First-principles data

Compound; Space group; System; Functional; Remark; Result; experiment
perovskite RbMnF3; Pm-3m; -; TPSS; -; highest spin moment of any atom 4.539 μB; -
orthorhombic Mn2V2CrO8; Cmce; -; PBE+U; -; highest spin moment of any atom 4.580 μB; -
tetragonal AgNi2SbO4; P4/nmm; -; r2SCAN meta-GGA; -; highest spin moment of any atom 1.330 μB; -
cubic V6Ru16AsP6; Fm-3m; -; DFT (PBE); -; highest spin moment of any atom 0.000 μB; -
monoclinic LiMn2O3; C2/c; -; HSE06 hybrid DFT; not the ground state; highest spin moment of any atom 4.079 μB; -
Ca2NiWO6; Fm-3m; on the lattice of Sr2NiWO6; LDA+U; -; highest spin moment of any atom 1.669 μB; unstrained Ca2NiWO6 (P21/c): ordered moment 1.94 μB (for Ni, 10 K, neutron powder diffraction)
spinel cadmium thiochromite; Fd-3m; spins ferromagnetic; PBEsol+U; -; highest spin moment of any atom 3.081 μB; CdCr2S4 (normal cubic spinel, Fd-3m): ordered moment 3 μB (single crystal, for Cr, 2 K, SQUID magnetometry)
cubic Na10GdSn12; I-43m; -; PBE+U; -; highest spin moment of any atom 6.950 μB; -
tetragonal Ca7Fe4Pb13; P4/m; -; DFT (PBE); -; highest spin moment of any atom 2.280 μB; -
monoclinic Ba3MnNiO6; C2/c; -; r2SCAN meta-GGA; -; highest spin moment of any atom 3.680 μB; -
orthorhombic chromium(III) tantalate; Cmmm; -; DFT (PBEsol); -; highest spin moment of any atom 2.661 μB; -
monoclinic CrPtO2; C2/m; +2% biaxial strain in the (010) plane, other dimensions held; DFT (PBEsol); doubtful: the result may have an error that comes from the set-up or the analysis; highest spin moment of any atom 2.206 μB; -
monoclinic K2NiVF8; P2/c; -; PBE+U; -; highest spin moment of any atom 1.840 μB; -
orthorhombic Cs2MnFeS4; Imm2; -1% biaxial strain in the (001) plane; optB88-vdW; not the ground state; highest spin moment of any atom 2.214 μB; -
2H-barium manganese trioxide; P63/mmc; +1.5% biaxial strain in the (0001) plane; DFT (PBEsol); -; "highest spin moment of any atom 2.676 μB; elastic strain energy 3.658 meV atom⁻¹; average in-plane normal stress (+ tensile, − compressive) 3.032 GPa"; unstrained BaMnO3 (P63/mmc): ordered moment 1.31 μB (for Mn, 1.7 K, neutron powder diffraction)
trigonal MoReS3Se; P3m1; +2.4% biaxial strain in the (0001) plane; PBE+D3(BJ); -; "highest spin moment of any atom 0.423 μB; elastic strain energy 9.003 meV atom⁻¹; average in-plane normal stress (+ tensile, − compressive) 3.287 GPa"; -
ilmenite-type MnNiO3; -; -; DFT (PBEsol); -; highest spin moment of any atom 2.446 μB; ordered moment 2.2 μB (for Mn, neutron diffraction)
rhombohedral NiZnTi2O6; R3; -3% uniaxial strain along [1-100], other dimensions held; WC; -; highest spin moment of any atom 1.501 μB; -
rhombohedral BiSbCr2O6; R3; -; r2SCAN meta-GGA; -; highest spin moment of any atom 2.922 μB; -
tetragonal CrPO5; P4/n; on the lattice of MoPO5; vdW-DF-cx; -; highest spin moment of any atom 0.943 μB; -
monoclinic Na3LiCr2O6; C2/m; -; r2SCAN meta-GGA; -; highest spin moment of any atom 2.100 μB; -
tetragonal Bi2FeAlO6; P4/mmm; at 8 GPa; DFT (PBE); doubtful; highest spin moment of any atom 2.026 μB; -
rhombohedral Y3BiMn4O14; R-3m; -; r2SCAN meta-GGA; -; highest spin moment of any atom 2.980 μB; -
Cs3Mn2ZnF9; P63/mmc; -; PBE+U; -; highest spin moment of any atom 4.670 μB; -